DFT results

When ZrSiO4 (P63mc) (+1% biaxial strain in the (0001) plane) is calculated with DFT-PBEsol, the lattice constant a is 5.888 Å, the lattice constant c is 9.371 Å, the density is 2.164 g/cm³, the mean distance to the nearest neighbour is 1.680 Å, the shortest distance from Si to its first shell of neighbours is 1.628 Å and the longest distance from Si to its first shell of neighbours is 1.629 Å. As measured, unstrained ZrSiO4 (zircon, I41/amd) has a density of 4.7 g/cm³ (298 K).
We ran DFT-PBEsol on ordered Ga0.5In0.25Al0.25P (P3m1, No. 156) (P3m1 chemical order, 40% hetero-pairs) and found that its lattice constant a is 3.915 Å, its lattice constant c is 12.93 Å, its density is 3.920 g/cm³ and its mean distance to the nearest neighbour is 2.381 Å.
When ZrTi2N3 (Immm, No. 71) (under biaxial strain of -0.5% in the (010) plane) is calculated with DFT-PBE, the lattice constant a is 3.077 Å, the lattice constant b is 4.399 Å, the lattice constant c is 9.241 Å, the density is 6.079 g/cm³, the mean distance to the nearest neighbour is 2.136 Å and the shortest distance from Zr to its first shell of neighbours is 2.200 Å.
We ran DFT-PBE on ordered W0.5Mo0.5Ge0.5Si1.5 (Amm2, No. 38) (uniaxial strain ε = -2.25% along [001]) and found that its lattice constant a is 4.622 Å, its lattice constant b is 4.618 Å, its lattice constant c is 7.789 Å, its density is 8.723 g/cm³, its mean distance to the nearest neighbour is 2.576 Å and its shortest distance from W to its first shell of neighbours is 2.591 Å.
When Ni3Fe (C2/m, No. 12) is calculated with DFT-PBE, the lattice constant a is 8.302 Å, the lattice constant b is 2.499 Å, the lattice constant c is 4.349 Å, the density is 8.666 g/cm³, the mean distance to the nearest neighbour is 2.497 Å and the β of the conventional cell is 99.94 °.
We ran rev-vdW-DF2 on ordered Ge0.2Si0.8C (R3m, No. 160) (under 3 GPa pressure) and found that its lattice constant a is 2.697 Å, its lattice constant c is 50.49 Å, its density is 3.837 g/cm³, its mean distance to the nearest neighbour is 1.882 Å, its shortest distance from Ge to its first shell of neighbours is 2.579 Å and its longest distance from Ge to its first shell of neighbours is 2.697 Å.
When ordered Zr0.25Ti0.75GeSi (C2, No. 5) is calculated with DFT-r2SCAN, the lattice constant a is 8.539 Å, the lattice constant b is 4.994 Å, the lattice constant c is 8.758 Å, the density is 5.670 g/cm³, the mean distance to the nearest neighbour is 2.581 Å and the β of the conventional cell is 90.06 °.
We ran DFT-r2SCAN on TiTa2W3 (P2/m, No. 10) (under biaxial strain of +1.2% in the (100) plane) and found that its lattice constant a is 2.762 Å, its lattice constant b is 4.574 Å, its lattice constant c is 7.990 Å, its density is 15.81 g/cm³, its mean distance to the nearest neighbour is 2.758 Å and its shortest distance from W to its first shell of neighbours is 2.750 Å.
We ran PBE+U on Mn2NiVO6 (P2_1/m, No. 11) and found that its lattice constant a is 5.018 Å, its lattice constant b is 7.563 Å, its lattice constant c is 5.383 Å and its β of the conventional cell is 90.50 °.
We ran DFT-r2SCAN on ordered Mg0.5Zn0.5O (Cm, No. 8) (under 4 GPa pressure) and found that its lattice constant a is 11.59 Å, its lattice constant b is 3.240 Å, its lattice constant c is 5.569 Å, its density is 4.393 g/cm³, its mean distance to the nearest neighbour is 1.947 Å and its shortest distance from Mg to its first shell of neighbours is 1.940 Å.
When ZnSc2PbO6 (P-6m2, No. 187) is calculated with DFT-PBE, the lattice constant a is 3.619 Å, the lattice constant c is 11.43 Å, the density is 5.873 g/cm³ and the mean distance to the nearest neighbour is 2.068 Å.
When CoPt2Ni (Pmmm, No. 47) is calculated with DFT-PBE, the lattice constant a is 2.703 Å, the lattice constant b is 3.673 Å, the lattice constant c is 5.415 Å, the density is 15.69 g/cm³ and the mean distance to the nearest neighbour is 2.651 Å.
We ran DFT-PBE on FeTaO4 (P2_1/c, No. 14) (uniaxial strain ε = +1.2% along [100]) and found that its lattice constant a is 5.688 Å, its lattice constant b is 4.718 Å, its lattice constant c is 5.645 Å, its density is 7.279 g/cm³, its mean distance to the nearest neighbour is 1.997 Å and its shortest distance from Fe to its first shell of neighbours is 2.032 Å.
We ran DFT-PBEsol on NiCu (Amm2) and found that its lattice constant a is 4.096 Å, its lattice constant b is 2.467 Å, its lattice constant c is 4.274 Å, its density is 9.400 g/cm³ and its mean distance to the nearest neighbour is 2.467 Å.
We ran DFT-PBEsol on ordered In0.5Ga0.5P0.5Sb0.5 (Pmm2, No. 25) and found that its lattice constant a is 4.186 Å, its lattice constant b is 4.253 Å, its lattice constant c is 6.030 Å, its density is 5.217 g/cm³, its mean distance to the nearest neighbour is 2.519 Å and its shortest distance from P to its first shell of neighbours is 2.444 Å.
When Fe2Co3Ni2 (I4mm) (+3.6% uniaxial strain along [110]) is calculated with DFT-PBE, the lattice constant a is 2.496 Å, the lattice constant c is 25.27 Å, the density is 8.578 g/cm³, the mean distance to the nearest neighbour is 2.455 Å, the shortest distance from Co to its first shell of neighbours is 2.422 Å and the longest distance from Co to its first shell of neighbours is 2.607 Å.
When Ti3HfCN3 (R3m, No. 160) (under biaxial strain of +1% in the (0001) plane) is calculated with DFT-PBE, the lattice constant a is 3.117 Å, the lattice constant c is 29.86 Å, the density is 7.458 g/cm³, the mean distance to the nearest neighbour is 2.172 Å, the shortest distance from C to its first shell of neighbours is 2.170 Å and the longest distance from C to its first shell of neighbours is 2.244 Å.
We ran DFT-r2SCAN on Rb2Pd3Se4 (Fddd, No. 70) (uniaxial strain ε = +1% along [010]) and found that its lattice constant a is 6.370 Å, its lattice constant b is 11.28 Å, its lattice constant c is 27.56 Å, its density is 5.409 g/cm³, its mean distance to the nearest neighbour is 2.737 Å and its shortest distance from Pd to its first shell of neighbours is 2.467 Å. As measured, Rb2Pd3Se4 (Fddd) has a = 11.076 Å (Guinier X-ray powder diffraction, on the paper's own axes).
When BaSnO3 (Imma, No. 74) (uniaxial strain ε = +1.6% along [001]) is calculated with DFT-PBEsol, the lattice constant a is 5.814 Å, the lattice constant b is 8.216 Å, the lattice constant c is 5.945 Å, the density is 7.110 g/cm³, the mean distance to the nearest neighbour is 2.220 Å and the shortest distance from Sn to its first shell of neighbours is 2.060 Å. When unstrained BaSnO3 (Pm-3m) is measured, the density is 7.24 g/cm³.
We ran r²SCAN+rVV10 on hexagonal GeSb4Te7 (P-3m1) (-1.2% biaxial strain in the (0001) plane) and found that its lattice constant a is 4.223 Å, its lattice constant c is 24.42 Å, its density is 6.397 g/cm³, its mean distance to the nearest neighbour is 2.997 Å, its shortest distance from Sb to its first shell of neighbours is 2.986 Å and its longest distance from Sb to its first shell of neighbours is 3.169 Å. In the lab, unstrained GeSb4Te7 (hexagonal layered 12-layer stack, P-3m1) shows a = 4.24, c = 23.8 Å (powder X-ray diffraction). In the lab, unstrained GeSb4Te7 (trigonal, P-3m1) shows a density of 6.503 g/cm³ (calculated from lattice parameters).
We ran DFT-PBE on Mn2FeGe (Ama2, No. 40) (uniaxial strain ε = -3% along [001]) and found that its lattice constant a is 4.182 Å, its lattice constant b is 9.044 Å, its lattice constant c is 4.979 Å, its density is 8.407 g/cm³, its mean distance to the nearest neighbour is 2.443 Å and its shortest distance from Mn to its first shell of neighbours is 2.397 Å.
We ran DFT-PBEsol on Be2MnCo (Fm-3m, No. 225) and found that its lattice constant a is 5.248 Å, its density is 6.061 g/cm³ and its mean distance to the nearest neighbour is 2.272 Å.
When ordered MgS0.5Te0.5 (P3m1, No. 156) (under 1.5 GPa pressure) is calculated with DFT-PBE, the lattice constant a is 4.268 Å, the lattice constant c is 6.936 Å, the density is 3.161 g/cm³, the mean distance to the nearest neighbour is 2.528 Å and the mean distance from the Mg site to its 4 nearest neighbours is 2.619 Å.
We ran DFT-PBEsol on NdC3O6H3 (R3m, No. 160) and found that its lattice constant a is 10.55 Å, its lattice constant c is 4.026 Å, its density is 3.582 g/cm³ and its mean distance to the nearest neighbour is 1.286 Å. In the lab, NdC3O6H3 (R3m) shows a = 10.592, c = 4.064 Å (296 K, diffraction).